With DFT-LDA, we obtain for BaRuCdH₆ (Cm) a calculated bandgap of 0.87 eV.
With HSE06 hybrid DFT, we obtain for SrCuSeF (P4/nmm) (uniaxial strain ∥ [110]: +1%) a calculated bandgap of 2.40 eV. In the lab, SrCuSeF (P4/nmm) shows an optical gap of 2.8 eV (at an unstated temperature, by optical transmission, on a film).
With DFT (PBEsol), we obtain for CaF2 (Pnma) a calculated bandgap of 7.71 eV. As measured, CaF2 (Fm-3m) has a band gap of 12.0 eV (298 K).
With HISS, we obtain for Sr₂CN₂F₂ (P-3m1) (uniaxial strain ∥ [1-100]: +0.5%) a calculated bandgap of 5.57 eV.
Calculations on LaPtP (P-6m2) with HSE06 hybrid DFT yield a calculated bandgap of 0.00 eV.
Calculations on Sn7Si (R3m) (+0.75% biaxial strain in the (11-20) plane) with HSE06 hybrid DFT yield a calculated bandgap of 0.00 eV.
With TPSSh, we obtain for Ca₆SnO₈ (Fm-3m) (pressurized to 4.5 GPa) a calculated bandgap of 4.61 eV.
Calculations on Ta₂Nb₂Co (I4/mmm) with DFT-LDA yield a calculated bandgap of 0.00 eV.
Calculations on Mn (Fm-3m) with N12-SX yield a calculated bandgap of 0.00 eV. Experimentally, Mn (phase not stated) has a band gap of 0 eV (a metal, no gap).
With r2SCAN meta-GGA, we obtain for Y₂Si (I4/mcm) a calculated bandgap of 0.00 eV.
With rev-vdW-DF2, we obtain for Rb₂CdF₂Br₂ (I4/mmm) a calculated bandgap of 3.11 eV.
Calculations on TaNbCuNi (P4mm) with r2SCAN meta-GGA yield a calculated bandgap of 0.00 eV.
With HSE06 hybrid DFT, we obtain for Ga4CO4 (I-4) a calculated bandgap of 3.53 eV.
With HSE06 hybrid DFT, we obtain for SnCdTe₂ (P3m1) a calculated bandgap of 0.68 eV.
With WC, we obtain for InSnSb (P3m1) (constrained to the AuSnSb lattice) a calculated bandgap of 0.00 eV.
Calculations on BaZnSn (P6₃/mmc) with HSE06 hybrid DFT yield a calculated bandgap of 0.00 eV.
With HSE06 hybrid DFT, we obtain for MgIn₂Te₄ (P-42m) a calculated bandgap of 1.60 eV.
With M06-HF, we obtain for CsInO₂ (R-3m) (constrained to the RbInO₂ lattice) a calculated bandgap of 11.14 eV.
Calculations on Cd₂HgSSe₂ (P1) with r²SCAN+rVV10 yield a calculated bandgap of 0.53 eV.
With HSE06 hybrid DFT, we obtain for Ga3Al2AsSb4 (R3m) (-2.4% uniaxial strain along [0001]) a calculated bandgap of 0.20 eV.
With HSE06 hybrid DFT, we obtain for CdPb₃S₃Se (Pmmm) a calculated bandgap of 0.55 eV.
Calculations on KLaAg₂I₆ (R3) with GW (G0W0 from r²SCAN) yield a calculated bandgap of 3.76 eV.
Calculations on AlPO₃Se (P1) with vdW-DF3-opt2 yield a calculated bandgap of 3.55 eV.
Calculations on AgGaSe₂ (P-4m2) (uniaxial strain ∥ [110]: +0.8%) with GW (G0W0 from r²SCAN) yield a calculated bandgap of 0.83 eV. Experiment gives unstrained AgGaSe2 (chalcopyrite, I-42d) a band gap of 1.85 eV.
With HSE06 hybrid DFT, we obtain for zinc-blende CuO (uniaxial strain ∥ [110]: +1.2%) a calculated bandgap of 0.00 eV.
Calculations on Ca₂MgNAs (P4/mmm) (constrained to the Ca₂MgNSb lattice) with SCAN+rVV10 yield a calculated bandgap of 0.00 eV.
Calculations on Mg3BN3 (P63/mmc) with DFT-LDA yield a calculated bandgap of 1.41 eV.
With r²SCAN+D3(BJ), we obtain for beta-Si₃N₄ (P6₃/m) (uniaxial strain ∥ [11-20]: -0.75%) a calculated bandgap of 4.95 eV. Experiment gives unstrained Si3N4 (γ, spinel, Fd-3m) a band gap of 5.05 eV.
Calculations on ScMo₂Si₂ (P4/mbm) with r²SCAN+SOC yield a calculated bandgap of 0.00 eV.
With DD-RSH-CAM, we obtain for Ba₂GaO₃Cl (P4/nmm) a calculated bandgap of 4.97 eV.
Calculations on LaAuO₃ (R-3c) with HSE06 hybrid DFT yield a calculated bandgap of 0.00 eV.
With HSE06 hybrid DFT, we obtain for zinc-blende HgTe (pressurized to 4 GPa) a calculated bandgap of 0.19 eV. Experimentally, HgTe (F-43m) at ambient pressure has a band gap of 0 eV (a semimetal, at an unstated temperature).